Simulation summary

ZrSSe in P2/m was studied in r²SCAN+D3(BJ), where its calculated widest gap in the density of states around E$_{F}$ equals 0.735 eV and its calculated HOMO-LUMO gap equals 0.735 eV. In the lab, ZrSSe (alloy, P-3m1) shows a band gap of 1.32 eV (optical absorption).

Within N12, a neutral Ca self-interstitial (Ca$_{i}$) in CaRuO$_{4}$ in I4$_{1}$/amd (48-atom supercell) is found to have a net μ$_{spin}$ per cell of 0.000 μ_B and a max. atomic spin moment m$_{s}$ of 0.952 μ_B.

BeAg2SiTe3Se in P1, No. 1 was studied in DFT-PBEsol, where its bulk modulus K equals 56 GPa.

Within DFT (LDA), the (100) facet of ordered InP$_{0.6}$Sb$_{0.4}$ in C2 (14.5 Å slab) is found to have an electron affinity χ of 3.6 eV.

Within DFT-r2SCAN, the (110) facet of GdHg in Pm-3m (10.4 Å slab) is found to have a calculated bandgap energy of 0.0 eV.

Within vdW-DF3-opt2, Ag2SnSe3 in Fdd2 (remark: doubtful: the k-points may have missed a band edge, or a crossing of bands) is found to have a calculated HOMO-LUMO gap of 0.042 eV.

Within DFT-r2SCAN, La at the Ba position (La$_{Ba}$) in BaN$_{6}$ in P2$_{1}$/m (1-in-4 replacement) is found to have a calculated widest gap in the density of states around E$_{F}$ of 3.856 eV and a calculated HOMO-LUMO gap of 0.000 eV.

Within optB86b-vdW, β-ZnP$_{2}$ is found to have a calculated widest gap in the density of states around E$_{F}$ of 0.754 eV and a calculated HOMO-LUMO gap of 0.754 eV. In the lab, it shows a band gap of 1.6 eV (beta, monoclinic, exciton optical spectroscopy).

A neutral He interstitial in Ba2Cu2CoO2S2 in I4/mmm (36-atom cell) was studied in DFT-r2SCAN, where its largest host-atom relaxation distance equals 0.435 Å.

Within DFT-PBEsol, F at the Cl position (F$_{Cl}$) (6-fold site) in RbCl$_{2}$ in I4/mmm (1-in-20 replacement) is found to have a substitutional energy of -1.2 eV.

The (110) facet of TiMnRuAl in F-43m (6.3 Å slab) was studied in PBEsol+DMFT, where its largest persistent d-electron local moment in the paramagnet equals 3.255 μ_B and its largest instantaneous d-shell moment m$_{inst}$ equals 3.455 μ_B.

beta-WB was studied in DFT-r2SCAN, where its electronic density of states near the Fermi level (within about 0.4 eV) equals 0.357 states/eV per atom.

TiTe2 in R-3m was studied in HSE12s, where its electronic density of states near the Fermi level (within about 0.4 eV) equals 0.284 states/eV per atom.

The (110) surface of Au3Ag2 in I4/mmm (6.1 Å film) was studied in DFT-r2SCAN, where its mean NN distance equals 2.861 Å, its film thickness measured between the outermost atomic centers equals 4.150 Å and its closest atom–atom distance equals 2.838 Å.

Within DFT-HSE06, the (110) surface of Mg2SeTe in P4/mmm (17.1 Å film) is found to have a mean NN distance of 2.764 Å, a film thickness measured between the outermost atomic centers of 15.04 Å and a closest atom–atom distance of 2.585 Å.

Within PET-OMat-S (machine-learned potential), AgCd$_{2}$AlS$_{4}$ in I-42m is found to have an elastic stiffness c44 of 25.91 GPa, a highest Γ-point phonon frequency of the simulation cell of 407.2 1/cm, a ν$_{H}$ of 0.356, a polycrystalline P-wave velocity of 4.367 km/s, a v$_{t}$ (polycrystal) of 2.063 km/s and an elastic Debye temperature θ$_{D}$ of 240.2 K.